Calculated properties

Q: What does r2SCAN give for LuMoO4 in I41/amd?
A: The net magnetic moment μ is 0.2 μ_B/atom.

Q: What does r2SCAN give for InHf5N4 in C2/m?
A: The average distance from the In site to its 6 nearest neighbors is 2.281 Å.

Q: What does r2SCAN+D3(BJ) give for C4H2N2O4 in P21/c (under 6 GPa pressure)?
A: The volume per atom is 8 Å³ per atom.
Measurements on C4H2N2O4 (P21/c) at ambient pressure find a volume of 10.12 Å³/atom (293 K, diffraction).

Q: What does r2SCAN give for Co2Ag3Al2 in C2/m?
A: The volume per atom is 14 Å³ per atom.

Q: What does PBEsol give for InGa4P2As3 in Imm2?
A: The m_h* (harmonic average over directions) is 0.312 m₀.

Task: estimate the PBEsol result for Ba4La4Sb3As in Amm2.
Answer: heat of formation -0.9 eV per atom

Q: What does sX-LDA give for Pb4SnSe3Te2 in I4mm?
A: The calculated energy band gap is 0.5 eV.

Task: estimate the PBE result for V8MnAu2Al in Pmmm.
Answer: heat of formation -0.1 eV per atom

Task: estimate the SG4 result for BaSrRhGe in R3m.
Answer: heat of formation -0.5 eV per atom

Task: estimate the SOGGA11 result for Sr4TiCoO8 in Cmmm (under 12 GPa pressure).
Answer: net magnetic moment μ 0.1 μ_B/atom

Task: estimate the r2SCAN result for Sr2ZrBiO6 in P21/c (+0.75% [010] uniaxial strain).
Answer: distance from Sr to its farthest first-shell neighbor 2.975 Å and strain averaged over the two transverse directions -0.225 %

Task: estimate the vdW-DF result for yttrium chromite in Pnma (ε = +1.6% along [100], all other strain components zero) (remark: not the ground state).
Answer: net magnetic moment μ 0.6 μ_B/atom